First-principles data

DFT-r2SCAN run on Pt3Ag (#25) finished: ΔE_f = 0.0 eV/atom
DFT-r2SCAN run on RuPd4IrSi3 (#38) finished: ΔE_f = -0.5 eV/atom
DFT (LDA) run on Ti3Pt2NiSi3 (#44) (remark: doubtful: it includes the strain energy of another functional's geometry) finished: ΔE_f = -0.9 eV/atom
RPA@r²SCAN run on PtTi (#166) (remark: doubtful: it includes the strain energy of another functional's geometry) finished: ΔE_f = -0.6 eV/atom
DFT-r2SCAN run on CdMgSe2 (P3m1) finished: ΔE_f = -1.1 eV/atom
DFT-r2SCAN run on cadmium metasilicate (#167) finished: ΔE_f = -2.1 eV/atom; vs lab value: CdSiO3 (phase not stated): formation enthalpy -284.5 kcal/mol, or -2.467 eV/atom (298 K)
DFT-HSE06 run on Sr4Co5Pd3Sn2Ge6 (Fmm2) (remark: doubtful: it includes the strain energy of another functional's geometry) finished: ΔE_f = -0.5 eV/atom
DFT-PBEsol run on V2Nb2O7 (#12) (remark: doubtful) finished: ΔE_f = -2.3 eV/atom
OFR2 run on TiNi3 (#166) (remark: doubtful: it includes the strain energy of another functional's geometry) finished: ΔE_f = -0.5 eV/atom; vs lab value: TiNi3 (P63/mmc): formation enthalpy -175 kJ/mol (solution calorimetry in liquid Al)
optPBE-vdW run on Li4H16Sb3PC4O12 (P1) (remark: doubtful: it includes the strain energy of another functional's geometry) finished: ΔE_f = -1.0 eV/atom
HSE06+D3(BJ) run on C22H12S4 (P-1) (remark: doubtful: it includes the strain energy of another functional's geometry) finished: ΔE_f = 0.0 eV/atom
DFT-r2SCAN run on Ti3Ir2NiIn2Si (#38) finished: ΔE_f = -0.7 eV/atom